Simulation summary

crystal, case, functional, volume per atom [A^3/atom], experiment
delta′-niobium(III) nitride, at p = 15 GPa, r2SCAN, 10, NbN (P63/mmc) at ambient pressure: volume = 10.55 Å³/atom (diffraction)